DFT results

[HSE06+D3(BJ)] C4H8N12S6 (P21/c): calculated E_g (direct) = 1.191 eV
[r2SCAN] Sc4As2Se3 (C2/m, no. 12): calculated E_g (direct) = 0.581 eV
[LC-ωPBE] Hf2SSe3 (Pm, no. 6): calculated E_g (direct) = 5.833 eV; vs observed: Hf2SSe3 (alloy, P-3m1): band gap = 1.35 eV (300 K, optical absorption edge)
[MVS] Sr4SeTe3 (Cmmm, no. 65), uniaxial [100] strain of +1.2%: calculated E_g (direct) = 2.391 eV
[GW (G₀W₀@HSE06)] Ba6ZrO8 (Fm-3m): calculated E_g (direct) = 4.345 eV
[PBEsol] Ga2STe2 (Imm2, no. 44), (100)-plane biaxial strain: -1.5%: calculated E_g (direct) = 1.250 eV
[HSE06] Ca2SbH (P4/nmm): calculated E_g (direct) = 1.861 eV, G_H = 32.81 GPa, Young's modulus (Voigt–Reuss–Hill average) = 78.96 GPa, C11 = 81.89 GPa, C12 = 26.13 GPa, C13 = 16.79 GPa
[GW (G₀W₀@HSE06)] indium aluminum oxide InAlO3 (R3c, no. 161), (10-10)-plane biaxial strain: -1%: calculated E_g (direct) = 4.846 eV
[GW (G₀W₀@PBEsol)] C14H14Br2N2OZn (P-1, no. 2): calculated E_g (direct) = 3.848 eV
[HSE06] V4Co5Sb5 (I-4): calculated E_g (direct) = 1.732 eV
[DD-RSH-CAM] C2N2S2Se (Pnma), at 1 GPa: calculated E_g (direct) = 4.413 eV
[HSE06] silver yttrium sulfide AgYS2 (R3m, no. 160): calculated E_g (direct) = 3.345 eV, harmonic average of the effective mass of holes over crystal directions = 0.566 mₑ, median optical transition energy = 6.811 eV
[GW (G₀W₀@r2SCAN)] thallium lead trichloride (Pnma, no. 62): calculated E_g (direct) = 4.502 eV
[revPBE0] C6H5N3OSe (P2_1, no. 4), pressure: 6 GPa: calculated E_g (direct) = 3.640 eV
[PBEsol+D3(BJ)] PbGeAl2F10 (C2, no. 5), lattice parameters set to PbGeGa2F10 values: calculated E_g (direct) = 4.973 eV
[HSE06] silver zinc tin sulfide (Ama2, no. 40): calculated E_g (direct) = 1.154 eV
[HSE06+D3(BJ)] C4H8N10O8 (P-1, no. 2), (010)-plane biaxial strain: -0.8%: calculated E_g (direct) = 3.771 eV
[CAM-B3LYP] cesium thallium bromide Cs2TlBr3 (Immm, no. 71): calculated E_g (direct) = 7.537 eV
[LDA] calcium indium oxide Ca3In2O6 (I4/mmm, no. 139), pressure: 12 GPa: calculated E_g (direct) = 2.266 eV
[M11] Pb2Cd3SnS6 (P3m1): calculated E_g (direct) = 4.868 eV, median optical transition energy = 7.832 eV
[HSE06] calcium tin chloride CaSnCl4 (C2/m, no. 12), (100)-plane biaxial strain: +2.4%: calculated E_g (direct) = 3.921 eV
[HSE06] ScTlSe2O8 (P-3m1, no. 164): calculated E_g (direct) = 5.424 eV, median optical transition energy = 10.28 eV
[HSE06] aluminum lutetium scandium oxide Al3LuSc2O9 (P3m1, no. 156): calculated E_g (direct) = 3.713 eV
[r2SCAN+rVV10] MgSiSe3 (C2/c): calculated E_g (direct) = 2.010 eV